Task: estimate the GGA-PBEsol result for NbMoAs4 (P2/m) (1 + 1 superlattice).
Answer: formation energy -0.4 eV per atom

Q: What does PBEsol+D3(BJ) give for Ag2 Ba1 (P6/mmm, #191)?
A: The volume is 27 Å³ per atom.
In the lab, Ag2 Ba1 (Imma) shows a volume of 28.16 Å³/atom (diffraction).

Q: What does MACE-MPA-0 (machine-learned potential) give for MgCdTe2 (C2/m)?
A: The formation energy is -0.6 eV per atom.

Q: What does BLYP give for Au5 Ti1 (Cmmm, #65) (remark: doubtful: it includes the strain energy of another functional's geometry)?
A: The formation energy is -0.1 eV per atom.

Q: What does HSE give for Bi1 Se3 Sn1 (P21/m, #11)?
A: The density of states within about 0.4 eV of the Fermi level is 0.341 states/eV per atom.

Q: What does GGA-PBEsol give for Bi1 Sc3 Se2 (Immm, #71)?
A: The density of states within about 0.4 eV of the Fermi level is 0.558 states/eV per atom.

Task: estimate the PET-OMAD-S (machine-learned potential) result for Al1 La1 Se1 Te1 (Pm, #6) (1 + 1 superlattice).
Answer: elastic Debye temperature 229.7 K

Q: What does PET-OMAD-S (machine-learned potential) give for HfZrSi2Se8 (I-4)?
A: The volume is 22 Å³ per atom.

Task: estimate the SevenNet-0 (machine-learned potential) result for Al2 Ta3 Zr1 (Fmm2, #42).
Answer: formation energy -0.2 eV per atom

Q: What does BEEF-vdW give for Cu1 Mn1 Na1 Se1 Te1 (P3m1, #156) (3 + 3 superlattice)?
A: The net magnetic moment is 1.0 μB per atom.

Task: estimate the GGA-PBEsol result for CoNi2InSb (P-6m2).
Answer: density of states within about 0.4 eV of the Fermi level 0.834 states/eV per atom

Task: estimate the MS0 result for Al3 Co1 Ni2 Pt1 Ru1 (R3m, #160) (1 + 1 superlattice).
Answer: density of states within about 0.4 eV of the Fermi level 0.526 states/eV per atom, spin polarisation near the Fermi level -7.94 % and largest spin moment on one atom 1.883 μB

Q: What does PET-OMAD-S (machine-learned potential) give for Zr2PdAuGa2 (P-3m1) (2 + 2 superlattice)?
A: The volume is 17 Å³ per atom.

Task: estimate the r²SCAN result for Ag1 Zr4 (I4/mmm, #139).
Answer: density of states within about 0.4 eV of the Fermi level 0.956 states/eV per atom

Task: estimate the GGA-PBEsol result for Co4 Mn1 Sn2 Ti1 (P4/mmm, #123) (1 + 1 superlattice).
Answer: density of states within about 0.4 eV of the Fermi level 0.518 states/eV per atom, spin polarisation near the Fermi level 26.04 % and largest spin moment on one atom 3.299 μB

Q: What does r2SCAN+rVV10+SOC give for Tl6 Zr1 (Fm-3m, #225)?
A: The density of states within about 0.4 eV of the Fermi level is 0.528 states/eV per atom.